Computed values

r2SCAN predicts that Hg₃La₃Sb₄ [I-43d, No. 220] has a formation energy from the elements of -0.70 eV/atom.

PET-OMAD-S (machine-learned potential) gives Ga₄HfSc [F-43m, No. 216] a speed of sound (longitudinal, polycrystalline) of 4.709 km s⁻¹, a transverse wave speed c_T in a polycrystalline solid of 2.818 km s⁻¹ and a Debye characteristic temperature from elastic data of 363.6 K.

HSE06 gives ordered MnSi₀.₅Ge₀.₅ [P2₁, No. 4] a net magnetization of 1.19 μB per atom. Experimentally, MnSi0.5Ge0.5 (alloy, B20 cubic chiral, P213) has a saturation moment per atom of 0.5 μB (high-field magnetization).

r2SCAN predicts that trirutile Bi₂MgO₆ (+1% isotropic strain within the (001) plane) has a strain energy E_s of 1.489 meV/atom and an average in-plane stress (tensile positive) of 2.146 GPa.

PBEsol+D3 gives MgO₃Zn₂ [I-4m2, No. 119] a calculated E_g (direct) of 1.387 eV. Measurements on MgO3Zn2 (alloy, P63mc) find a band gap of 3.99 eV (film, optical transmission).

PBEsol gives Ni2CuIn2 [P3m1] a formation energy from the elements of -0.07 eV/atom.

PET-OMat-S+D3(BJ) (machine-learned potential) gives Be₃Cd₄S₆Se [R3m, No. 160] an elastic stiffness c44 of 18.28 GPa, an isotropic Poisson ratio (VRH) of 0.344, a speed of sound (longitudinal, polycrystalline) of 4.673 km s⁻¹, a transverse wave speed c_T in a polycrystalline solid of 2.276 km s⁻¹ and a Debye characteristic temperature from elastic data of 278.6 K.

rVV10 predicts that beta-O (remark: doubtful) has an atomic volume of 17.7 Å^3/atom.

PBEsol predicts that Br₆ITl [P-1, No. 2] (remark: doubtful) has a m_e* of 0.78 m₀.

PBEsol gives CoNiSi₂V₂ [P-4m2, No. 115] a formation energy from the elements of -0.48 eV/atom.

MEAM (force field) gives CoNi₅ [P4/mmm, No. 123] (remark: without LO-TO splitting) a highest optical phonon frequency at Γ of 319 1/cm.

PET-OMat-S (machine-learned potential) gives TiNiGe [P-6m2] a modulus of rigidity (Hill average) of 78.81 GPa, a modulus of elasticity (Hill average) of 199.8 GPa, an elastic stiffness c11 of 294.8 GPa, an elastic stiffness c12 of 121.1 GPa, an elastic stiffness c13 of 77.98 GPa and an elastic stiffness c33 of 190.0 GPa.

OFR2 predicts that ordered Pd₃Te₀.₅Se₃.₅ [Cm, No. 8] has a mean density of states in a window of roughly ±0.4 eV centred on E_F of 0.413 states/eV per atom.

PET-OMAD-S (machine-learned potential) gives AgBi2S3Cl [P21/m] (+2% biaxial strain in the (001) plane) an atomic volume of 22.9 Å^3/atom. In the lab, unstrained AgBi2S3Cl (P21/m) shows a volume of 23.39 Å³/atom (diffraction).

MS-B86bl predicts that Al₂NZr [Cmmm, No. 65] (remark: doubtful) has a mean magnitude of the group velocity on the Fermi surface of 4.904 10⁵ m/s.

r2SCAN predicts that CMg₂NZr₄ [P-3m1, No. 164] has a cell parameter a of 3.319 Å, a c lattice constant of 15.63 Å, a mass density of 4.897 g cm⁻³ and a mean nearest-neighbor separation of 2.524 Å.